First-principles data

[LDA] CdZn3O4 (P3m1), (11-20) surface, 5.0 Å film: computed direct band gap = 1.260 eV; vs experiment: CdZn3O4 (alloy, P63mc): band gap 2.46 eV (film, near-band-edge luminescence)
[PBE] cubic cadmium fluoride, (111) surface, slab thickness = 15.9 Å: average nearest-neighbor distance ⟨d_NN⟩ = 2.379 Å, film thickness measured between the outermost atomic centers = 14.33 Å, smallest interatomic separation = 2.378 Å
[EAM (force field)] PdAuPb8 (C222): volume per atom = 29.4 Å³/atom
[PBEsol+D3(BJ)] SiO2 (silica), film, in (100) orientation,, around 13 Å in thickness: conduction band minimum below the vacuum level = 4.04 eV
[PBEsol] SnTiO4 (Pmmm): D_calc = 5.658 g/cm^3, average nearest-neighbor distance ⟨d_NN⟩ = 1.987 Å, lattice parameter a = 3.072 Å, unit-cell edge length b = 6.631 Å, unit-cell parameter c = 6.644 Å, average distance between Sn and its 6 nearest neighbours = 2.038 Å
[r²SCAN+rVV10] Rb2MnS2 (Ibam), neutral vacant Mn site, 30-atom simulation cell, with respect to the elemental phases (remark: not the ground state; doubtful: it includes the strain energy of another functional's geometry): ΔE_f = 2.91 eV
[r²SCAN] Na2CdSnS4 (I-42m), (001) surface, slab thickness = 16.4 Å: computed direct band gap = 0.933 eV
[r²SCAN] zinc-blende tin carbide (F-43m), (110) surface, 8.9 Å film with H-terminated surfaces: conduction band minimum below the vacuum level = 2.60 eV